{"formula": "tetragonal Ta2Si (ditantalum silicide)", "sg": "I4/mcm", "xc": "r2SCAN", "volume [Å^3/atom]": 16}
{"formula": "orthorhombic Al2PtPdY4", "sg": "Pmm2", "case": "periodic 2/2 multilayer", "xc": "r2SCAN", "volume [Å^3/atom]": 24}
{"formula": "BiSbO4", "sg": "I41/a", "experiment": "BiSbO4 (C2/c): volume = 12.86 Å³/atom (293 K, diffraction)", "xc": "TM", "volume [Å^3/atom]": 14}
{"formula": "Y2TaNbO8", "sg": "I-4", "case": "1 + 1 superlattice", "xc": "SevenNet-0 (machine-learned potential)", "volume [Å^3/atom]": 13}